r²SCAN run on LaPt3 (space group Pm-3m), interstitial H finished: binding energy (BE) of one additional H atom = 0.24 eV, ΔV_rel(H_i) = 4.4 Å³, change in the cell's net magnetic moment due to a single hydrogen interstitial = 0.00 μ_B
HSE06+D3 run on SnS2 (space group P42/nmc) finished: calculated direct band gap = 2.09 eV, volumetric mass density = 4.08 g/cc, formation energy with respect to competing phases = 108 meV atom⁻¹ [measured: SnS2 (P-3m1): smallest direct gap 2.88 eV (optical measurement); SnS2 (berndtite, P-3m1): density 4.5 g/cm³ (synthetic)]
VASP (PBEsol with hybrid band edges) run on Mg-doped GaN (10^16.8 cm⁻³) grown at 1000 °C with an anion share of 1 finished: acceptor transition level relative to the VBM = 0.529 eV
r²SCAN run on BaNiSn (space group Pnma) finished: average volume per atom = 25 Å^3/atom
VASP (RPBE) run on Rh/Ir(111) surface finished: d-band center εd = -1.82 eV, min. ΔEex with the 2nd layer = -0.02 eV, ORR overpotential η_ORR = 1.25 V, hydrogen evolution overpotential = 0.16 V
r²SCAN run on monoclinic Be4Al5B11O28 (space group #3) finished: r2SCAN high-frequency relative permittivity = 2.73
r²SCAN run on ScNbO4 (space group I41/a) (remark: without LO-TO splitting) finished: top zone-centre optical mode = 835 cm⁻¹
r²SCAN run on BaTm2O4 (space group Pnma) finished: volumetric mass density = 8.59 g/cc, formation energy with respect to competing phases = -11 meV atom⁻¹
r2SCAN+D4 run on orthorhombic aluminum oxychloride (space group #59) finished: net magnetic moment μ = 0.0 μB per atom
HSE06+D3 run on MgIn2Se4 (space group I-4) finished: average volume per atom = 27 Å^3/atom
Our DFT code (PBE) run on NbN on nitride planes Al·Al·Al·Al·Al·Al·Al·Al·Al·Al on GaN at −2.4% strain, In in channel plane 4 (remark: planes in order from the GaN) finished: 2DEG density = 25.3 10¹²/cm², barrier height (mean) = 1.81 eV, min. buckling of a nitride atomic layer = 0.61 angstrom, depth of the two-dimensional electron system (2DES) = 8.13 angstrom, intersubband spacing = 1.18 eV
r²SCAN run on monoclinic Na4BaO3 (space group #12) finished: ΔEf = -1.7 eV atom⁻¹